First-principles data

Within MACE-MPA-0 (machine-learned potential), TaNbP2 (space group Imm2) (-0.5% uniaxial strain along [010]) is found to have a cell volume per atom of 15.5 A^3/atom. Within LDA, face-centered cubic Pb is found to have a cell volume per atom of 28.9 A^3/atom. Experiment gives Pb (Fm-3m) a volume of 30.33 Å³/atom (diffraction). Within r2SCAN, GeSi7C8 (space group P3m1) (+2% uniaxial strain along [0001]) is found to have a cell volume per atom of 10.7 A^3/atom. Within PET-OMat-S (machine-learned potential), Al2BN3 (space group P3m1) (at 4 GPa) is found to have a cell volume per atom of 9.0 A^3/atom. Within r2SCAN, In5Al2GaTe8 (space group C2) is found to have a cell volume per atom of 32.2 A^3/atom. Within optB88-vdW, ZnSnO2 (space group Imma) is found to have a cell volume per atom of 17.2 A^3/atom. FePt (space group Pm-3m) was studied in PBEsol (remark: not the ground state), where its cell volume per atom equals 13.8 A^3/atom. As measured, FePt (P4/mmm) has a volume of 13.70 Å³/atom (diffraction). SrCaO2 (space group R-3m) was studied in SevenNet-l3i5 (machine-learned potential), where its cell volume per atom equals 15.9 A^3/atom. Within MACE-MPA-0 (machine-learned potential), Mn5NiSnGe (space group Amm2) (-0.5% uniaxial strain along [001]) is found to have a cell volume per atom of 13.3 A^3/atom. Within PBE, cubic BaTiO3 (space group Pm-3m) is found to have a cell volume per atom of 13.0 A^3/atom. Experiment gives it a volume of 12.87 Å³/atom (diffraction). Within CHGNet 0.3.0 (machine-learned potential), Pb5C4Ge (space group P3m1) (at 1 GPa) (remark: doubtful: it relaxed to a cell whose proportions differ from the given one's by over 8%) is found to have a cell volume per atom of 20.8 A^3/atom. MgAl2S4 (space group Fd-3m) was studied in PW91, where its cell volume per atom equals 19.2 A^3/atom. In the lab, MgAl2S4 (Pnma) shows a volume of 19.10 Å³/atom (diffraction). rock-salt ScP was studied in PBE, where its cell volume per atom equals 18.8 A^3/atom. In the lab, ScP (Fm-3m) shows a volume of 18.74 Å³/atom (diffraction). Within r2SCAN, Ga2Al2AsSb3 (space group R3m) is found to have a cell volume per atom of 27.5 A^3/atom. ScBi2AlO6 (space group R3) was studied in MACE-MPA-0 (machine-learned potential) (remark: doubtful: it relaxed to a cell whose proportions differ from the given one's by over 8%), where its cell volume per atom equals 17.7 A^3/atom. Within SevenNet-0+D3(BJ) (machine-learned potential), CaCO3 (space group Pnma) (+2.4% biaxial strain in the (001) plane) is found to have a cell volume per atom of 12.6 A^3/atom. Experiment gives unstrained CaCO3 (Pnma) a volume of 11.36 Å³/atom (diffraction). Fe4GeSi3 (space group R3) was studied in LDA, where its cell volume per atom equals 10.8 A^3/atom. Within PBEsol, BaSrSi4 (space group I-4m2) (-1.5% biaxial strain in the (001) plane) is found to have a cell volume per atom of 22.9 A^3/atom. Mo2SSe3 (space group P-3m1) (-1.6% biaxial strain in the (0001) plane) was studied in PBE+D3(BJ), where its cell volume per atom equals 18.6 A^3/atom. Within PBE+D3(BJ), ZrTe2 (space group P-3m1) (+0.75% biaxial strain in the (0001) plane) is found to have a cell volume per atom of 28.7 A^3/atom. ZrTi5N6 (space group C2/m) (+1.5% uniaxial strain along [100]) was studied in PBEsol, where its cell volume per atom equals 9.8 A^3/atom. Within PBE, WNbIr2O8 (space group Pmmm) is found to have a cell volume per atom of 11.4 A^3/atom. Within PBEsol, ZrGeO4 (space group I-4m2) is found to have a cell volume per atom of 12.7 A^3/atom. In the lab, ZrGeO4 (I41/a) shows a volume of 10.41 Å³/atom (diffraction). rock-salt SnS (space group Fm-3m) was studied in r2SCAN, where its cell volume per atom equals 24.5 A^3/atom. Measurements on it find a volume of 24.39 Å³/atom (diffraction).